Simulation summary

| Crystal | Space group | Case | Functional | Remark | Result | measured |
|---|---|---|---|---|---|---|
| tetragonal perovskite PbTiO3 | - | +1% biaxial strain in the (110) plane | GGA-PBEsol | - | volume per atom 12.9 Å³ per atom | unstrained PbTiO3 (P4mm): volume = 12.66 Å³/atom (90 K, diffraction) |
| Gd2O2Se | #164 | +0.75% uniaxial strain along [0001] | PBE+U | - | largest local magnetic moment (spin contribution) 6.842 Bohr magnetons | - |
| Sr3SSe2 | #187 | - | PET-OMat-S+D3(BJ) (machine-learned potential) | - | frequency of the lowest Γ-point optical mode (negative values denote imaginary frequencies) 37.25 cm-1 | - |
| LiAgF2 | #31 | - | PBE+D3 | - | volume per atom 13.4 Å³ per atom | - |
| CsBrF6 | #148 | -0.75% uniaxial strain along [0001] | PBE0@PBE | - | theoretical minimum vertical band gap 6.137 eV | - |
| CaH12O6Br2 | #150 | +0.5% uniaxial strain along [0001] | GGA-PBEsol | without LO-TO splitting | highest Γ-point phonon frequency 3514 cm-1 | - |
| GaAl2B3N6 | #156 | +3% shear strain between [11-20] and [1-100] | r²SCAN | without LO-TO splitting | highest Γ-point phonon frequency 1230 cm-1 | - |
| PtPdSi2 | #31 | - | r²SCAN | - | density of states within about 0.2 eV of the Fermi energy 0.227 states/eV per atom | - |
| Sb2Se2Te | - | 2D sheet, -3% biaxial strain in its plane | HSE06@PBE | - | E_vac − E_CBM 4.06 eV | - |
| alpha-Tl | - | - | SevenNet-0 (machine-learned potential) | - | frequency of the lowest Γ-point optical mode (negative values denote imaginary frequencies) 10.21 cm-1 | - |
| CuMn4O8 | #166 | - | GGA-PBEsol | - | heat of formation -1.54 eV atom⁻¹ | - |
| SnMo3S8 | #187 | - | PBE+D3(BJ) | - | volume per atom 18.3 Å³ per atom | - |
| Ge2SbGaTe5 | #156 | +2% biaxial strain in the (0001) plane | rev-vdW-DF2 | - | εzz (z normal to the (0001) plane) -2.456 % | - |
| marcasite-type FeP2 | - | - | PET-OMat-S (machine-learned potential) | without LO-TO splitting | highest Γ-point phonon frequency 491 cm-1 | - |
| zinc-blende ZnSe | F-43m | -0.75% biaxial strain in the (110) plane | GGA-PBEsol | - | theoretical density 5.399 g/cc; average nearest-neighbour interatomic distance 2.431 Å; distance from selenium to the closest atom in its first coordination shell 2.431 Å; longest Se–neighbour distance in the first coordination sphere 2.437 Å; εzz (z normal to the (110) plane) 0.590 % | unstrained ZnSe (zincblende, F-43m): density = 5.262 g/cm³ |
| ordered Ge1.5Si1.5N4 | #6 | at 6 GPa | GGA-PBEsol | - | a-axis lattice constant 7.737 Å; cell length b 2.971 Å; lattice parameter c 7.767 Å; theoretical density 4.431 g/cc; average nearest-neighbour interatomic distance 1.748 Å; distance from germanium to the closest atom in its first coordination shell 1.798 Å | - |
| SrSc2HfO6 | #155 | - | r²SCAN | - | average electron effective mass 0.56 m_e | - |
| Ti6CN5 | C2/m | +3% biaxial strain in the (001) plane, other dimensions held | GGA-PBEsol | - | density of states within about 0.4 eV of the Fermi energy 0.418 states/eV per atom | - |
| BiAsO4 | I41/a | +1% biaxial strain in the (001) plane | GGA-PBE | - | volume per atom 13.3 Å³ per atom | unstrained BiAsO4 (I41/a): volume = 12.58 Å³/atom (diffraction) |
| TaSiC2 | P-4m2 | - | WC | - | density of states within about 0.2 eV of the Fermi energy 0.522 states/eV per atom; Fermi velocity averaged over the Fermi surface 3.968 10⁵ m/s | - |
| ordered Ba0.5Ca0.5SnO3 | #123 | on the lattice of SrCaSn2O6 | PW91 | doubtful | harmonic average of the effective mass of holes over crystal directions 1.061 m_e | - |
| Al2Se2Te | #160 | on the lattice of Ga2Se2Te | PBE+D3(BJ) | - | density of states within about 0.2 eV of the Fermi energy 0.206 states/eV per atom | - |
| RbCa4AsO3 | #187 | - | revTPSS | - | harmonic average of the effective mass of holes over crystal directions 2.145 m_e | - |
| PbO | #31 | on the lattice of SnO | LDA | - | frequency of the lowest Γ-point optical mode (negative values denote imaginary frequencies) 67.08 cm-1 | - |